DFT results

[DFT (r2SCAN)] BaPtAs (barium platinum arsenide) [P2_13]: computed band gap = 0.00 eV
[DFT (PBE)] BaHfF6 (barium hafnium fluoride) [Cmme]: computed band gap = 7.21 eV
[DFT (r2SCAN)] orthorhombic CuGeO3: computed band gap = 1.72 eV; vs lab value: optical gap = 3.5 eV (roughly, at an unstated temperature, from the absorption edge)
[DFT (r2SCAN)] intermetallic NbFe [Pm-3m]: computed band gap = 0.00 eV
[hybrid DFT (HSE06)] Sr2SiS4 [P2_1]: computed band gap = 4.09 eV; vs lab value: Sr2SiS4 (monoclinic P21/m): band gap = 4.35 eV (powder, diffuse reflectance)
[hybrid DFT (HSE06)] BiCuSe2 (bismuth copper selenide) [Pnma]: computed band gap = 1.02 eV
[r2SCAN0] LiCl (lithium chloride) [P6_3mc]: computed band gap = 8.46 eV; vs lab value: LiCl (rock-salt, Fm-3m): band gap = 9.5 eV (approximate)
[hybrid DFT (HSE06)] RbScO2 (rubidium scandium oxide) [I-42d]: computed band gap = 4.99 eV
[DFT (r2SCAN)] Sr2LaOsO6 [P-1]: computed band gap = 1.46 eV
[hybrid DFT (HSE06)] BiHgO2Cl [Pnma]: computed band gap = 2.55 eV
[DFT (PBE)] SrAs2O6 [P-31m]: computed band gap = 3.34 eV
[hybrid DFT (HSE06)] anticotunnite Na2S: computed band gap = 3.22 eV
[DFT (r2SCAN)] Cs6KO2I [Fm-3m]: computed band gap = 0.61 eV
[DFT (r2SCAN)] intermetallic Mn2Pt [I4/mmm]: computed band gap = 0.00 eV
[HSEsol] Ba2HgWO6 (barium mercury tungsten oxide) [C2]: computed band gap = 4.71 eV
[hybrid DFT (HSE06)] AgHgSI [Pmma]: computed band gap = 2.34 eV
[r2SCANh] Sr2AlSbO6 [Fm-3m]: computed band gap = 4.20 eV
[r2SCAN+D4] C4H6S4 [P-1]: computed band gap = 0.86 eV
[hybrid DFT (HSE06)] ideal β-cristobalite GeO2: computed band gap = 5.01 eV; vs lab value: GeO2 (rutile, P42/mnm): band gap = 4.68 eV (10 K, optical absorption)
[hybrid DFT (HSE06)] PbLuCuSe3 (lead lutetium copper selenide) [Cmcm]: computed band gap = 1.89 eV
[r2SCAN+U] Na2Ni3O6(O2) [P-1]: computed band gap = 0.00 eV
[r2SCAN+rVV10] Na3AgCu2O6 (sodium silver copper oxide) [Pmmm]: computed band gap = 0.45 eV
[hybrid DFT (HSE06)] BPO4 [F-43m]: computed band gap = 7.74 eV
[hybrid DFT (HSE06)] K4CuAlTe4 (potassium copper aluminum telluride) [I222]: computed band gap = 2.84 eV
[r2SCANh] double perovskite Ba2LuNbO6: computed band gap = 4.40 eV
[hybrid DFT (HSE06)] HgBrCl [Pnma]: computed band gap = 3.50 eV
[hybrid DFT (HSE06)] CaCuSb (calcium copper antimonide) [P6_3/mmc]: computed band gap = 0.31 eV
[hybrid DFT (HSE06)] kermesite (Sb2OS2): computed band gap = 1.98 eV
[hybrid DFT (HSE06)] PbO (lead oxide) [I4/mmm]: computed band gap = 2.64 eV; vs lab value: PbO (P4/nmm): band gap = 1.94 eV (300 K, optical absorption)
[DFT (r2SCAN)] K2ZnGe3 (potassium zinc germanide) [P6/mmm]: computed band gap = 0.00 eV
[HSE06+D3] SnF2 (tin fluoride) [Fdd2]: computed band gap = 4.71 eV
[hybrid DFT (HSE06)] BaCaPb [F-43m]: computed band gap = 0.63 eV